Formula, Space group, Case, experiment, Functional, Remark, Result
cesium auride, Pm-3m, uniaxial [111] strain of -0.75%, -, r²SCAN, -, hole effective mass (harmonic mean over directions) 0.138 m0
WMo2N3, P-3m1, "+1.6% biaxial strain in (0001), no Poisson relaxation", -, GGA-PBEsol, -, DOS within ~0.4 eV of EF 0.476 states/eV per atom; strain energy 12.65 meV/atom; mean in-plane stress (negative in compression) 12.88 GPa
manganese(II) iodide, -, "2D slab, +2% uniaxial strain along the shortest lattice vector, other dimensions fixed", -, GGA-PBE, -, magnetic moment 0.0 Bohr magnetons per atom
Sr2HfZrO6, Fm-3m, at 3 GPa, -, r²SCAN, -, cell volume per atom 14 A^3/atom
rhombohedral Sb, R-3m, "-3% biaxial strain in the (10-10) plane, other dimensions held", -, vdW-DF-C09, doubtful, DOS within ~0.2 eV of EF 0.110 states/eV per atom
Re3B, Cmcm, uniaxial [100] strain of -1.5%, -, BLYP, -, DOS within ~0.2 eV of EF 0.532 states/eV per atom
Ga5AlP6, Cm, under +2.25% shear between [001] and [010], -, GGA-PBE, doubtful, electron band mass 0.22 m0
KScZr2O6, Amm2, -, -, LDA, -, electron band mass 1.55 m0
ordered Hf0.5Zr0.5O2, Cmmm, biaxially strained by +0.5% in the (001) plane, -, SevenNet-l3i5 (machine-learned potential), -, strain energy 0.654 meV/atom; mean in-plane stress (negative in compression) 1.601 GPa
SnSeTe, -, "sheet, +3.6% biaxial strain in its plane", -, LDA, doubtful, strain energy 22.86 meV/atom
SnPb3Ge4, P3m1, -, -, GGA-PBE, -, ΔEf 0.2 eV atom⁻¹
CoPd3Ge2Si2, Pm, -, -, MACE-MPA-0 (machine-learned potential), -, Voigt–Reuss–Hill shear modulus 54.88 GPa; Young's modulus E in the Hill approximation 145.3 GPa; Poisson's ratio (Hill) 0.324; longitudinal sound velocity vl (polycrystalline) 5.078 km/s; polycrystalline transverse sound velocity 2.589 km/s; ΘD (elastic) 352.6 K
zinc-blende BP, F-43m, +3% uniaxial strain along [111], "unstrained BP (zinc blende, F-43m): highest zone-centre phonon = 794 cm⁻¹ (300 K, Raman scattering)", PET-OMat-S (machine-learned potential), without LO-TO splitting, maximum zone-center phonon frequency (no LO-TO splitting) 791 cm^-1
Bi2Sb2STe5, Pm, uniaxial [100] strain of +4.5%, -, PBE+D3(BJ), -, cell volume per atom 32 A^3/atom
Ti2BSn, P63/mmc, -, -, PET-OMat-S (machine-learned potential), -, compression modulus 115 GPa
1T-CrTe2, P-3m1, -, saturation moment per atom = 0.7 μB (magnetisation), rSCAN, -, magnetic moment 0.9 Bohr magnetons per atom
LaCuSTe, P2_1/c, -, -, HSEsol, -, computed band gap 1.0 eV
PbCaZr2O6, I-42m, -, -, r²SCAN, -, "density 6.397 g/cc; ⟨dNN⟩ 2.186 angstrom; cell parameter a 5.716 angstrom; c-axis length 8.352 angstrom; ⟨dNN⟩ (Pb site, 8-fold coordination) 2.763 angstrom"
ordered Al0.5Ga0.5N, P4/mmm, -, -, PBE+D3, -, computed lowest direct bandgap 2.111 eV
In3TeSeS, Cm, at 1.5 GPa, -, TPSS, -, electron band mass 0.12 m0
Li2VSe2, P-4m2, "AFM, alternating (110) planes", -, LAK, -, magnetic moment 0.0 Bohr magnetons per atom
Cd5Zn5S2Te8, Cm, -, -, Stillinger-Weber (force field), -, cell volume per atom 29 A^3/atom
alpha-cristobalite silica, P4_32_12, -, SiO2 (phase not stated): band gap = 9.0 eV (300 K), HSE, -, computed band gap 7.6 eV
SnPbSSe, -, 2D slab, -, HSE06@PBE, -, computed lowest direct bandgap 1.788 eV
CdSn4S2Te3, I4mm, -, -, HSEsol, -, computed band gap 0.0 eV
CaPd2P2, I4/mmm, biaxially strained by +3% in the (001) plane, unstrained CaPd2P2 (I4/mmm): a = 4.138 Å (powder X-ray diffraction), GGA-PBEsol, -, cell parameter a 4.239 angstrom; c-axis length 9.354 angstrom; density 6.221 g/cc; ⟨dNN⟩ 2.489 angstrom; shortest center-to-vertex distance in the P coordination polyhedron 2.188 angstrom; longest center-to-vertex distance in the P coordination polyhedron 2.458 angstrom
Au9HgSn2, C2, biaxially strained by +3% in the (001) plane, -, GGA-PBEsol, -, DOS within ~0.4 eV of EF 0.302 states/eV per atom
Sn6O, P-31c, -, -, GFN1-xTB (tight binding), -, compression modulus 187 GPa
LuAP, R3c, lattice fixed to that of InAlO3, -, SevenNet-0+D3(BJ) (machine-learned potential), -, wavenumber of the lowest-lying optical phonon at the Brillouin zone centre (negative if imaginary) 118.3 cm^-1
NiAgSi4, P4/mmm, at p = 6 GPa, -, revTPSS, -, computed band gap 0.0 eV
GaAl2N3, Immm, uniaxial [100] strain of -0.8%, -, LDA, -, hole effective mass (harmonic mean over directions) 0.678 m0; strain energy 0.881 meV/atom; uniaxial stress σ (positive in tension) -4.214 GPa
Sr3SnTi2O9, Cmmm, biaxially strained by +1.6% in the (001) plane, -, GGA-PBEsol, -, longest center-to-vertex distance in the Ti coordination polyhedron 1.994 angstrom; strain perpendicular to the (001) plane -0.904 %